Simulation summary

crystal  symmetry  case  functional  remark  result  lab value
rhombohedral Sb2Se2Te  R3m  biaxially strained by +3% in the (0001) plane  LDA  -  V/N 28.5 Å³ per atom  unstrained Sb2Se2Te (R3m): volume = 28.79 Å³/atom (diffraction)
orthorhombic Ca2GaSn  Amm2  -  rev-vdW-DF2  -  calculated energy band gap 0.00 eV  -
cubic zinc monosulfide  -  +2% [111] uniaxial strain  LDA  doubtful  uniaxial stress (+ tensile, − compressive) 2.494 GPa  -
L12 hafnium trialuminide  -  -  PBE  doubtful  average band velocity magnitude at EF 7.571 10⁵ m/s  -
AuAg7  Pmm2  -  EAM (force field)  without LO-TO splitting  maximum zone-center phonon frequency (no LO-TO splitting) 167 cm⁻¹  -
SiCO4  Cmmm  -  rev-vdW-DF2  -  V/N 7.6 Å³ per atom  -
rhombohedral GeBi2Sb2I2  R-3m  -  rev-vdW-DF2  -  V/N 33.5 Å³ per atom  -
orthorhombic BaCaZr2O6  Amm2  -  PBEsol  doubtful  mh* (harmonic average over directions) 1.797 m0  -
tetragonal Y3Si6N11  P4bm  -  r2SCAN  -  cell length a 9.898 Å; cell parameter along the c axis 4.849 Å; volumetric mass density 4.120 g cm⁻³; mean NN distance 1.811 Å; shortest Si nearest-neighbour distance 1.674 Å; first-shell Si bond distance (max.) 1.751 Å  -
rhombohedral CdZnSeTe  R3m  -  PBE  -  heat of formation -0.49 eV atom⁻¹  -
1T-hafnium(IV) selenide  P-3m1  -  PBE+D3(BJ)  -  min. optical phonon freq. at Γ (imag. as negative) 97.83 cm⁻¹  -
trigonal InGaAsSb  P3m1  -  LDA  without LO-TO splitting  maximum zone-center phonon frequency (no LO-TO splitting) 247 cm⁻¹  -
CsHg4As3  P4/mmm  -  PET-OMat-S (machine-learned potential)  -  V/N 29.5 Å³ per atom  -
hexagonal HfZr5N6  P-6m2  -  PET-OMat-S (machine-learned potential)  -  min. optical phonon freq. at Γ (imag. as negative) 68.94 cm⁻¹  -
TaVO4  Cmmm  at 5 GPa  PBEsol  -  spin polarization near EF 87.03 %; maximum local spin moment 1.637 μ_B  -
monoclinic Al5InGa2P2As6  Pm  -  PBEsol  -  mh* (harmonic average over directions) 0.302 m0  -
trigonal SnSi7C8  P3m1  [11-20], [0001] shear strain component = +6.75%  HSE06@PBE  -  calculated Eg^dir 3.237 eV  -
In4NP2Sb  P-4m2  -  r2SCAN  -  heat of formation -0.11 eV atom⁻¹  -
orthorhombic HfSi2 (hafnium disilicide)  Immm  -  WC  -  electronic DOS in a window of about ±0.2 eV centered on the Fermi energy 0.559 states/eV per atom; average band velocity magnitude at EF 5.811 10⁵ m/s  -
cubic TiCo2Hg  Fm-3m  -  PBE  -  heat of formation -0.01 eV atom⁻¹  -
monoclinic Fe2IrNi  P2/m  -  SevenNet-l3i5 (machine-learned potential)  not the ground state  bulk modulus 291 GPa  -
GaAl2P3  P3m1  -  GW (G₀W₀@PBE)  -  calculated Eg^dir 2.897 eV  -
monoclinic Hf2ZrTiSi4  Pm  biaxially strained by +3% in the (001) plane  PET-MAD-S 1.6 (machine-learned potential)  -  ΔE vs. the undeformed cell 22.66 meV/atom; average in-plane normal stress (+ tensile, − compressive) 7.013 GPa  -
monoclinic SnGeSi2O8  Pm  biaxially strained by +1.5% in the (001) plane  r2SCAN+D3(BJ)-ATM  -  CBM effective mass 0.34 m0  -
NiZnZrO4  C2  -  PBE+U  -  net magnetic moment μ 0.14 μB per atom  -
Sc5In2N7  Immm  Immm order with 48% unlike pairs  PBEsol  -  cell length a 3.212 Å; b lattice parameter 4.531 Å; cell parameter along the c axis 22.32 Å; volumetric mass density 5.648 g cm⁻³; mean NN distance 2.230 Å  -
orthorhombic In3GaTe2Se2  F222  -  HSEsol  -  calculated Eg^dir 0.403 eV  -
trigonal CdHgZn2S4  P3m1  -  r2SCAN  without LO-TO splitting  maximum zone-center phonon frequency (no LO-TO splitting) 336 cm⁻¹  -
BaCaSn2O6  P4/mmm  -  PBEsol  -  CBM effective mass 0.14 m0  -
trigonal CdSnN2 (cadmium tin nitride)  P3m1  pressure: 3 GPa  PBE+D3(BJ)  -  electronic DOS in a window of about ±0.2 eV centered on the Fermi energy 0.164 states/eV per atom; average band velocity magnitude at EF 1.812 10⁵ m/s  -
AlB5P6  Amm2  -  GFN1-xTB (tight binding)  without LO-TO splitting  maximum zone-center phonon frequency (no LO-TO splitting) 994 cm⁻¹  -
CoPd3Ni2Si3  I-4m2  at 12 GPa  r2SCAN  -  cell length a 3.848 Å; cell parameter along the c axis 16.26 Å; volumetric mass density 7.997 g cm⁻³; mean NN distance 2.348 Å; shortest Si nearest-neighbour distance 2.344 Å; first-shell Si bond distance (max.) 2.359 Å  -